crystal & symmetry & case & method & remark & result & experiment \\
\hline
orthorhombic CoLaO$_{2}$F & Pnma, No. 62 & - & r2SCAN & - & calculated E$_{g}$^dir 1.52 eV & - \\
tetragonal Mn$_{8}$Na$_{2}$O$_{9}$ & I$\bar{4}$m2, No. 119 & - & r2SCAN & - & ρ 4.31 g/cm³; energy relative to competing phases 119 meV per atom; cohesive energy per atom 4.58 eV atom⁻¹ & - \\
cubic BeFe$_{2}$Ti & Fm$\bar{3}$m, No. 225 & - & r2SCAN & - & average volume per atom 11.1 Å³ per atom & - \\
NiCrO3 & R32 & - & r2SCAN+U & - & in-plane strain for the best match to the Ni(111) substrate without symmetry breaking 0.6 %; area of the smallest cell lattice-matched to nickel (111) to within 2% 21 Å²; lattice mismatch strain with Ni(111) for the best simple match that retains symmetry 0.6 %; lattice mismatch strain with Ni(111) at the best simple match 0.6 % & - \\
trigonal Co$_{5}$Si$_{2}$ & P$\bar{3}$m1, No. 164 & - & r2SCAN & - & ρ 7.52 g/cm³; energy relative to competing phases 109 meV per atom; cohesive energy per atom 4.87 eV atom⁻¹; density of states at the Fermi level 0.92 per eV per atom & - \\
LiCl & F-43m & partner: Li(001) & PBEsol & - & interfacial work of adhesion W$_{a}$ to (001)-oriented lithium, computed with the PBEsol functional 0.21 J/m2; PBEsol-calculated adhesion-to-cohesion ratio for contact with lithium (001) 0.21; interfacial energy γ$_{int}$ against Li(001) from DFT-PBEsol 0.52 J/m2 & - \\
Li3Sb & Fm-3m & - & r2SCAN & - & average volume per atom 17.5 Å³ per atom & volume 17.64 Å³/atom (diffraction) \\
monoclinic FeMn$_{3}$Sr$_{2}$As$_{4}$ & Cm, No. 8 & - & r2SCAN & - & net spin moment 0.00 μ_B/atom & - \\
tetragonal Ra$_{4}$Sb$_{2}$O & I4mm, No. 107 & - & r2SCAN+rVV10 & - & ρ 7.03 g/cm³; energy relative to competing phases -65 meV per atom; cohesive energy per atom 3.81 eV atom⁻¹ & - \\
orthorhombic MnMoP & Pnma, No. 62 & - & r2SCAN & - & largest atom-resolved magnetic moment 2.31 μ_B; saturation magnetic polarisation J$_{s}$ 0.00 T; abs((N_↑ − N_↓)/(N_↑ + N_↓)) at E$_{F}$ 0.0 %; magnetic energy difference ΔE = E$_{other}$ − E$_{FM}$ (lowest-energy other order) -78 meV per magnetic atom & - \\
Ba2AlF7 & P42/m & - & PBE & - & calculated E$_{g}$^dir 6.63 eV & - \\
tetragonal CoSr$_{2}$O$_{3}$ & P4$_{2}$/mcm, No. 132 & - & r2SCAN & the magnetic order is undecided & largest atom-resolved magnetic moment 0.86 μ_B; saturation magnetic polarisation J$_{s}$ 0.00 T; magnetic energy difference ΔE = E$_{other}$ − E$_{FM}$ (lowest-energy other order) -1 meV per magnetic atom & - \\
trigonal Mn$_{2}$SrAs$_{2}$ & P$\bar{3}$m1, No. 164 & - & r2SCAN & - & calculated E$_{g}$ 0.41 eV & - \\
L21 AlMnCo$_{2}$ & - & - & r2SCAN & - & heat of formation -0.36 eV atom⁻¹ & AlMnCo2 (alloy, Pm-3m): formation enthalpy -110.4 kJ/mol (298 K, high-temperature direct synthesis calorimetry) \\